delafossite CuAlO₂ (R-3m, #166) by PBE0 (remark: of the electrons alone, at long wavelengths) -> index of refraction 2.13, optical anisotropy Δn 0.260
BN (F-43m), on the r2SCAN structure by r²SCAN with independent particles and G0W0's gap, at long wavelengths -> index of refraction 2.00, optical anisotropy Δn 0.000 [observed: refractive index 2.117 (zincblende, nominally at 540-590 nm); BN (hexagonal layered (hBN), P63/mmc): size of the birefringence 0.9 (single crystal, at 250 nm, optically negative, imaging spectroscopic ellipsometry)]
CdCl2-type CoCl2 (R-3m), on the r2SCAN+U+rVV10 structure by r²SCAN+U+rVV10 with independent particles and G0W0's gap, at long wavelengths -> index of refraction 1.94, optical anisotropy Δn 0.0719 [observed: refractive index 1.51 (at 630 nm)]
BaMgF4 (Cmc21) by r²SCAN0 (remark: of the electrons alone, at long wavelengths) -> index of refraction 1.46, optical anisotropy Δn 0.0256 [observed: refractive index 1.4508 (single crystal, at 532 nm, least principal value, 298 K)]
cubic perovskite SrTiO₃, after r2SCAN+rVV10 structural relaxation by DFT-r2SCAN (remark: of the electrons alone, at long wavelengths) -> index of refraction 2.37, optical anisotropy Δn 0.000 [observed: refractive index 2.2907 (at 1400 nm); SrTiO3 (phase not stated): size of the birefringence 0.001 (single crystal, 99% 18O-substituted, ferroelectric, approximate low-temperature maximum, zero field, rotating analyzer)]
Dy₃Ga₅O₁₂ (dysprosium gallium oxide) (Ia-3d, #230) by B3LYP (remark: of the electrons alone, at long wavelengths) -> index of refraction 1.92, optical anisotropy Δn 0.000
rock-salt LiBr (Fm-3m) by HSE06+D3 (remark: of the electrons alone, at long wavelengths) -> index of refraction 1.84, optical anisotropy Δn 0.000 [observed: refractive index 1.783 (cubic, single crystal, at 589 nm, 298 K)]
chalcopyrite-type ZnGeP₂ by DFT-HSE06 (remark: of the electrons alone, at long wavelengths) -> index of refraction 3.10, optical anisotropy Δn 0.0340 [observed: refractive index 3.14 (at 2300 nm), size of the birefringence 0.04 (at 10600 nm)]
SmNbO4 (C2/c) by HSEsol (remark: of the electrons alone, at long wavelengths) -> index of refraction 2.08, optical anisotropy Δn 0.105
CsCl-type CsBr by PBE0 (remark: of the electrons alone, at long wavelengths) -> index of refraction 1.67, optical anisotropy Δn 0.000 [observed: refractive index 1.6984 (at 589.3 nm)]
BaGa₂Si₂O₈ (C2/c, #15) by DFT-PBE (remark: of the electrons alone, at long wavelengths) -> index of refraction 1.69, optical anisotropy Δn 0.0138
chalcopyrite CdSiAs₂, geometry: r2SCAN by DFT-PBEsol (remark: on the structure from r²SCAN, of the electrons alone, at long wavelengths) -> index of refraction 3.74, optical anisotropy Δn 0.0173
Ca₂MgSi₂O₇ (P-42₁m, #113) by r²SCAN0 (remark: of the electrons alone, at long wavelengths) -> index of refraction 1.61, optical anisotropy Δn 0.00681 [observed: refractive index 1.63 (akermanite, at 589 nm, single value for birefringent crystal), size of the birefringence 0.008 (åkermanite)]
zinc-blende GaP (F-43m), on the r2SCAN+D4 structure by DFT-r2SCAN (remark: of the electrons alone, at long wavelengths) -> index of refraction 3.05, optical anisotropy Δn 0.000 [observed: refractive index 3.37 (sphalerite)]
kotoite-type Ni₃(BO₃)₂, geometry: r2SCAN+U by r²SCAN+U with independent particles and HSE06's gap, at long wavelengths -> index of refraction 1.86, optical anisotropy Δn 0.0334
Cs2W3O9(TeO3) (P63) by revPBE+D3 (remark: of the electrons alone, at long wavelengths) -> index of refraction 2.08, optical anisotropy Δn 0.173